First-principles data

[r²SCAN] Rh2PtAl2 (P4/mmm): formation energy from the elements = -0.91 eV/atom
[r²SCAN] Br₆CsSb (F-43m): formation energy from the elements = -0.93 eV/atom
[r2SCANh] N₂SrZn₂ (P-3m1): formation energy from the elements = -0.43 eV/atom
[r2SCAN+rVV10] Ba2NH (R-3m): formation energy from the elements = -0.72 eV/atom
[GGA-PBE] Cu₄Os₃Ti₅ (P4/mmm): formation energy from the elements = -0.42 eV/atom
[r2SCAN+U] K₄O₂₀SbV₇ (Pc): formation energy from the elements = -2.36 eV/atom
[r2SCAN+U] Zn4FeScO7 (P3m1): formation energy from the elements = -2.12 eV/atom
[r²SCAN] IrF3 (R-3c): formation energy from the elements = -1.53 eV/atom; vs experiment: formation enthalpy -1013 kJ/mol for Ir2F6 (0 K)
[r2SCAN+rVV10] IN₃Na₂ (P2₁/c): formation energy from the elements = -0.58 eV/atom
[GGA-PBE] Rb3TaSe4 (P-421c): formation energy from the elements = -1.14 eV/atom
[r2SCAN+rVV10] Fe₂S (Pnma): formation energy from the elements = -0.07 eV/atom
[r²SCAN] TlCl (P-6m2): formation energy from the elements = -1.16 eV/atom; vs experiment: TlCl (CsCl type, Pm-3m): formation enthalpy -204 kJ/mol
[r²SCAN] NaSbSr (F-43m): formation energy from the elements = -0.98 eV/atom
[r²SCAN] F₆MgSn₂ (Pa-3): formation energy from the elements = -2.85 eV/atom
[GGA-PBE] LiMgO₄Sb (P2/c): formation energy from the elements = -1.92 eV/atom
[r2SCAN+rVV10] B₂CdO₆Pt (R-3): formation energy from the elements = -1.81 eV/atom
[r²SCAN] HfSiS (P4/nmm): formation energy from the elements = -1.26 eV/atom
[r²SCAN] ThRhGe (Pnma): formation energy from the elements = -0.95 eV/atom
[GGA-PBE] BF₅Li₂ (P4₂22): formation energy from the elements = -2.95 eV/atom
[r2SCAN+U] Cr₂Cs₂O₅ (I2₁3): formation energy from the elements = -1.96 eV/atom
[r²SCAN] B₂MnV (Pmc2₁): formation energy from the elements = -0.64 eV/atom
[r²SCAN] Na₇NbSe₈Si (P1): formation energy from the elements = -1.14 eV/atom
[rev-vdW-DF2] rubidium perchlorate (RbClO₄) (Cmcm): formation energy from the elements = -0.69 eV/atom; vs experiment: RbClO4 (Pnma): formation enthalpy -437.19 kJ/mol, or -0.7552 eV/atom (298 K)
[r²SCAN] Ge₂Rh (I4/mcm), without spin polarization: formation energy from the elements = -0.25 eV/atom